Q: What does r2SCAN meta-GGA give for monoclinic ordered Mg₀.₅Cd₀.₂₅Zn₀.₂₅Se (Cm) (+1.6% equibiaxial strain in (001))?
A: The total (electronic + ionic) dielectric constant is 8.3.

Q: What does GGA-PBEsol give for monoclinic ordered Cs₀.₅K₀.₅GeF₃ (Pm)?
A: The calculated energy band gap is 3.49 eV.

Task: estimate the r2SCANh result for rhombohedral GdGa₃O₆ (R3).
Answer: calculated energy band gap 4.45 eV

Task: estimate the HSE06 hybrid DFT result for Ni2AuSi (P4/mmm).
Answer: calculated energy band gap 0.00 eV

Q: What does GFN1-xTB (tight binding) give for hexagonal WHfMo₂S₈ (P6̄m2) (using the WTiMo₂S₈ cell parameters) (remark: doubtful: it relaxed to a cell whose proportions differ from the given one's by over 8%)?
A: The calculated energy band gap is 0.33 eV.

Q: What does r2SCAN meta-GGA give for triclinic Sr₂MgMoO₆?
A: The cell volume per atom is 12.3 Å³ per atom.
Experimentally, Sr2MgMoO6 (P-1) has a volume of 12.29 Å³/atom (diffraction).

Task: estimate the r2SCAN+SOC result for cubic ZnSn (Pm3̄m).
Answer: calculated energy band gap 0.00 eV

Task: estimate the HSE03 result for orthorhombic Hf₃BN₂ (Immm) (-1.5% equibiaxial strain in (001)).
Answer: D(E) averaged from about 0.2 eV below to about 0.2 eV above E_F 0.192 states/eV per atom, energy relative to the unstrained structure 9.819 meV/atom and ⟨σ_∥⟩ (tension positive) -8.688 GPa